Calculations on Ti₂CN [P4/mmm] with DFT (PBE) yield a volume of 9.8 Å³ per atom. Calculations on Ga5Al5C6As2 [P3m1] with MACE-MPA-0 (machine-learned potential) yield a formation energy of 0.20 eV per atom. With optB88-vdW, we obtain for RuCoGeAl [P4mm] (remark: doubtful: it includes the strain energy of another functional's geometry) a formation energy of -0.32 eV per atom. In the lab, Ga0.5In0.5N (alloy, wurtzite, P63mc) shows a band gap of 1.75 eV (film, 295 K, optical absorption). Calculations on ordered Ga₀.₅In₀.₅N [R-3m] with WC yield a calculated smallest direct gap of 0.426 eV. Calculations on SnBi₂Se₄ [Fmmm] with DFT (PBEsol) yield a density of 7.150 g/cm³ and a mean distance to the nearest neighbour of 2.899 Å. Calculations on TiAs [F-43m] with DFT (PBE) yield a bulk modulus of 74 GPa. Calculations on InAlB₂N₄ [P3m1] with r2SCAN+rVV10 yield a density of states within about 0.2 eV of the Fermi level of 0.036 states/eV per atom. Calculations on LiGaS₂ [P2₁] (+3.6% [100] uniaxial strain) with DFT (PBEsol) yield a longest distance from Ga to its first shell of neighbours of 2.405 Å and a mean transverse strain of -1.125 %. With SevenNet-l3i5 (machine-learned potential), we obtain for Na₂ZnVO₄ [P-6m2] (remark: without LO-TO splitting) a highest zone-center phonon frequency of 738 cm⁻¹. With DFT (PBEsol), we obtain for Mg4SnSe4Te [R3m] a formation energy of -1.05 eV per atom. As measured, unstrained TeVO4 (P21/c) has a volume of 13.41 Å³/atom (diffraction). With PET-OMat-S (machine-learned potential), we obtain for α-TeVO₄ [P2₁/c] (+4.5% [100] uniaxial strain) a volume of 13.7 Å³ per atom. Calculations on In₆GeS [P-6m2] with MACE-MPA-0 (machine-learned potential) yield a volume of 31.0 Å³ per atom. With MACE-MPA-0 (machine-learned potential), we obtain for NdLaCo₁₀ [Pmmm] a volume of 14.4 Å³ per atom. Calculations on ordered Sn₀.₅Ge₀.₅O₂ [Pmn2₁] (+1.5% [100] uniaxial strain) with GLLB-SC yield a calculated band gap of 2.80 eV. Calculations on GeBi₄Te₇ [P-3m1] (-1.5% [0001] uniaxial strain) with rev-vdW-DF2 yield an energy relative to the unstrained cell of 0.859 meV/atom and a uniaxial stress, positive in tension of -0.453 GPa. Calculations on MgZnSn₂O₆ [R3] (under biaxial strain of -0.75% in the (0001) plane) with DFT (PBE) yield a hole mass (harmonic mean over directions) of 2.067 m_e. Calculations on MnCoF₄ [Cmmm] with DFT (PBEsol) yield a density of 4.365 g/cm³, a mean distance to the nearest neighbour of 2.029 Å, a lattice constant a of 6.707 Å, a lattice constant b of 6.708 Å, a lattice constant c of 3.211 Å and a mean distance from the Co site to its 6 nearest neighbours of 2.038 Å. Calculations on VSi₅C₆ [P-4m2] with DFT (PBEsol) yield a volume of 10.5 Å³ per atom. With SevenNet-0 (machine-learned potential), we obtain for Ti₄C₃N [Pm-3m] a bulk modulus of 272 GPa. Calculations on InGa₂N₃ [P6₃mc] (+2% [11-20] uniaxial strain) with PET-OMat-S (machine-learned potential) yield a volume of 13.3 Å³ per atom. With r2SCAN+rVV10, we obtain for Ti₂Nb₃Mo₃ [Pmm2] (under biaxial strain of -1.2% in the (010) plane) a calculated band gap of 0.00 eV. Calculations on Sb₄Al₂P₃As₃ [P3m1] with SevenNet-l3i5 (machine-learned potential) yield a volume of 29.9 Å³ per atom. With DFT (r2SCAN), we obtain for CsMgBi [P4/nmm] a mean electron effective mass of 0.12 electron masses. Calculations on TaVSe₅ [I4mm] (external pressure of 8 GPa) with DFT (PBEsol) yield a density of 6.751 g/cm³, a mean distance to the nearest neighbour of 2.332 Å, a shortest distance from V to its first shell of neighbours of 2.281 Å, a longest distance from V to its first shell of neighbours of 2.339 Å and a change in volume of -39.14 %.